Simulation summary

With HSE06, we obtain for CdAg<sub>2</sub>SiTeS<sub>3</sub> (Cm, #8) a calculated energy band gap of 1.51 eV.

Calculations on SnAg<sub>2</sub>BaS<sub>4</sub> (I222, #23) with HSE06 yield a calculated energy band gap of 1.32 eV. When it is measured, the band gap is 1.77 eV (orthorhombic, single crystal).

Calculations on gamma-CuI with r2SCAN yield a calculated energy band gap of 1.67 eV. In the lab, it shows a band gap of 3.06 eV (sphalerite, 298 K).

Calculations on BaTa2V2O11 (R-3m) with HSE06 yield a calculated energy band gap of 4.18 eV. In the lab, it shows a band gap of 2.36 eV (powder, UV-vis diffuse reflectance).

Calculations on V<sub>2</sub>CrO<sub>5</sub> (C2/c, #15) with HSE06 yield a calculated energy band gap of 2.33 eV.

Calculations on Au<sub>2</sub>TeS (Cm, #8) (start: r²SCAN) with GW (G₀W₀@r2SCAN) yield a calculated energy band gap of 0.45 eV.

Calculations on Fe<sub>5</sub>GdSi<sub>3</sub> (P4/mmm, #123) with r2SCAN+rVV10 yield a calculated energy band gap of 0.00 eV.

With HSE06, we obtain for GeSb<sub>2</sub>S<sub>4</sub> (R3m, #160) a calculated energy band gap of 0.24 eV.

With HSE06, we obtain for InZn<sub>3</sub>CuS<sub>5</sub> (C222<sub>1</sub>, #20) a calculated energy band gap of 2.06 eV.

Calculations on Bi<sub>3</sub>In<sub>5</sub> (I4/mcm, #140) with r2SCAN+rVV10 yield a calculated energy band gap of 0.00 eV. In the lab, it shows a band gap of 0 eV (tetragonal, a metal, no gap).

With r2SCANh, we obtain for HfCa<sub>16</sub>Ge<sub>15</sub>N<sub>32</sub> (I-4, #82) a calculated energy band gap of 4.09 eV.

With r2SCANh, we obtain for SnTiY<sub>2</sub>O<sub>7</sub> (Imma, #74) a calculated energy band gap of 4.34 eV.